Simulation summary

At the HSE06@PBE level, Al2As3Ga in No. 156 (+1.6% uniaxial deformation along [1-100], cell otherwise fixed) shows a calculated bandgap of 1.71 eV.

According to GGA-PBE, Fe2WMoO8 in P2 (+1.6% biaxial strain in the (010) plane, other dimensions held) has a mean nearest-neighbor separation of 1.908 Å, a shortest bond length from O to its first coordination sphere of 1.817 Å and a maximum first-shell bond length around oxygen of 2.174 Å.

According to GGA-PBEsol, AuPdSn2 in No. 164 (uniaxial strain ε = +2% along [0001]) has a volume per atom of 21.1 Å3/atom.

At the GGA-PBEsol level, AlGaO6Sc2 in No. 8 (uniaxial strain ε = -1.5% along [100]) (remark: doubtful) shows a harmonic mean of the directional hole effective masses of 1.568 m0.

At the PET-OMat-S (machine-learned potential) level, BrNV in No. 65 shows a wavenumber of the lowest-lying optical phonon at the Brillouin zone centre (negative if imaginary) of -455.0 cm⁻¹.

According to GGA-PBE, tetragonal silver gallium disulfide has a volume per atom of 22.2 Å3/atom. As measured, AgGaS2 (I-42d) has a volume of 21.30 Å³/atom (diffraction).

At the GGA-PBE level, ScTaGa2 in Pmm2 (remark: doubtful: it includes the strain energy of another functional's geometry) shows an E_f of -0.19 eV atom⁻¹.

According to PET-OMAD-S (machine-learned potential), ordered Ta0.5Nb0.5N in No. 38 (Amm2 ordering, 42% unlike pairs) has an E_f of -1.36 eV atom⁻¹.

According to GGA-PBE, MgNiO2 in R-3m (remark: doubtful: it includes the strain energy of another functional's geometry) has an E_f of -1.61 eV atom⁻¹.

At the GGA-PBE level, C54 TiSi2 in Fddd (at 9 GPa) shows a density of states within about 0.2 eV of the Fermi energy of 0.351 states/eV per atom.

At the r²SCAN level, a 2D sheet of SeTeZr (-2% in-plane uniaxial strain perpendicular to the shortest lattice vector) shows a workfunction of 4.93 eV.

At the GGA-PBEsol level, CuPt-ordered InAlP2 in R3m shows a calculated bandgap of 1.27 eV. Measurements on In0.5Al0.5P (zincblende random alloy, F-43m) find a smallest direct gap of 2.6 eV (film, low-temperature optical absorption).

According to GGA-PBEsol, AlGa2In3P6 in No. 156 has a C13 of 38.64 GPa, a C33 of 157.5 GPa, a C44 of 30.87 GPa, a ν_VRH of 0.280, a HV (empirical estimate) of 5.758 GPa and a polycrystalline longitudinal sound velocity of 5.430 km s⁻¹.

At the SCAN level, Ge2PdPt3Si2 in No. 6 shows a density of states within about 0.2 eV of the Fermi energy of 0.231 states/eV per atom.

According to MACE-MPA-0 (machine-learned potential), Cu2MgO4Si in No. 164 has a volume per atom of 10.9 Å3/atom.

At the MACE-MPA-0 (machine-learned potential) level, AuNiSn8 in No. 21 shows a VRH shear modulus G of 13.45 GPa and a modulus of elasticity (Hill average) of 37.23 GPa.

According to HSE06@PBE, Ir2LiNaO4 in No. 10 ((010) plane strained biaxially by -2.4%) has a calculated bandgap of 2.91 eV.

At the r²SCAN level, CrCsF7Rb2 in No. 127 shows a largest local magnetic moment (spin contribution) of 1.960 μ_B.

According to PBE+U, CuF8FeRb4 in No. 140 has a total magnetic moment per atom of 0.36 μ_B/atom.

According to PBE+U, C4GdW in No. 55 has a calculated E_CBM − E_VBM over the mesh k-points only (may exceed the true Eg, taken as 0 if below 0.1 eV) of 0.00 eV.

At the GGA-PBEsol level, AlInN4Sc2 in No. 115 ((001) plane strained biaxially by +1.5%) shows a length of lattice vector a of 3.447 Å, a cell length c of 9.133 Å, a theoretical density of 4.404 g/cm^3, a mean nearest-neighbor separation of 2.044 Å, a shortest bond length from In to its first coordination sphere of 2.159 Å and a maximum first-shell bond length around indium of 2.159 Å.

At the rev-vdW-DF2 level, Sn4AsF4Cl in Cm (at 3 GPa) shows a length of lattice vector a of 9.036 Å, a cell parameter along the b axis of 7.395 Å, a cell length c of 5.696 Å, a theoretical density of 5.775 g/cm^3, a mean nearest-neighbor separation of 2.333 Å and a shortest bond length from As to its first coordination sphere of 2.713 Å.

At the PET-OMat-S (machine-learned potential) level, In6Al2N7P in Cm shows a VRH shear modulus G of 47.77 GPa and a modulus of elasticity (Hill average) of 125.8 GPa.

At the rev-vdW-DF2 level, a 2D sheet of MoO10V2W shows an EA of 5.70 eV.